First-principles data

compound	space group	case	theory	result	expt.
Li₈Zr₂N₅	#44	-	r2SCAN	formation enthalpy -0.85 eV/atom	-
paraelectric tin hexathiohypodiphosphate	-	-	r2SCAN+rVV10	energy change ΔE on losing sulfur as a solid 0.54 eV per S atom; first-step mass loss due to S release 26.1 %	-
EuPt₄Ge₂	#65	-	r2SCAN	mean atomic volume 17.9 Å³/atom	-
NaCaCrF₆	#163	-	PBEsol	mean atomic volume 13.3 Å³/atom	-
NaNiMnF₆	#1	-	r2SCAN+U	magnetic moment 0.00 Bohr magnetons per atom	-
RbCuO₂	#47	-	HSE06	theoretical band-gap energy 2.51 eV	-
La2MnAlO6	Pmc21	-	r2SCAN+U	formation enthalpy -3.35 eV/atom	-
KB₅O₇(OH)₂	#14	-	r2SCAN+rVV10	mean atomic volume 10.2 Å³/atom	volume = 10.90 Å³/atom (100 K, diffraction)
Hg2PtI6	P-1	gap: HSE06, wavelength: 589, thickness: 500	r2SCAN with independent particles and HSE06's gap	polarization anisotropy of the absorption onset 0.18 eV; absorption coefficient at 589 nm 0.00 per μm; theoretical maximum solar cell efficiency for a film 500 nm thick 11.7 %; ε∞ (IPA) 6.45	-
ScAl₂CON	#166	-	r2SCAN	mean atomic volume 11.1 Å³/atom	-
KNaSiO₃	#157	-	r2SCAN	mean atomic volume 15.1 Å³/atom	-
Eu₃Br₅Cl	#44	-	r2SCAN+rVV10	formation enthalpy -2.38 eV/atom	-
lead metatantalate	#162	-	HSE06	theoretical Eg^dir 4.42 eV	-
K₃Zn₂F₇	#139	-	r2SCAN+rVV10	r2SCAN full-QHA average linear CTE at 300 K 20.3 ppm/K; proportion of the positive part of the thermal expansion coefficient α at 300 K cancelled by phonons with Grüneisen parameter γ < 0, from the r2SCAN functional 2 %	-
Na₃CdNi₄O₈	#12	-	r2SCAN	formation enthalpy -1.32 eV/atom	-
MnHAsO₃	#2	-	r2SCAN+U	highest magnetic moment on any atom 3.99 μ_B; spontaneous magnetization 0.00 T; FM stabilisation energy against the most favourable competing order -8 meV per magnetic atom	-